Calculated properties

With TASK, we obtain for Al4NPBi2 [Pm] a density of states within about 0.2 eV of the Fermi level of 0.148 states/eV per atom.

With PBEsol, we obtain for Ti4TaCo5 [No. 123] a calculated band gap of 0.00 eV.

Experiment gives unstrained CaF2 (Fm-3m) a smallest direct gap of 12.1 eV (far-UV reflectance). With evGW0@r2SCAN, we obtain for CaF2 [Fm-3m] (-2.25% uniaxial strain along [111], other dimensions held) a calculated smallest direct gap of 11.70 eV.

With PET-OMat-S (machine-learned potential), we obtain for YRu2GeSi [No. 107] (+3% biaxial strain in the (001) plane) an energy relative to the unstrained cell of 23.03 meV/atom and a mean in-plane stress, positive in tension of 7.091 GPa.

With PBEsol, we obtain for SrMg2PtZn [No. 107] a bulk modulus of 51 GPa.

With HSE06, we obtain for ZrCo2P2 [No. 164] (at 1.5 GPa) (remark: without LO-TO splitting) a highest zone-center phonon of 425 cm-1.

With r2SCAN-L, we obtain for BiCuOS [P4/nmm] a volume of 16.2 Å³/atom.

Calculations on HfVI6 [No. 12] (+1.5% biaxial strain in the (0001) plane) with LDA yield a calculated band gap of 0.51 eV.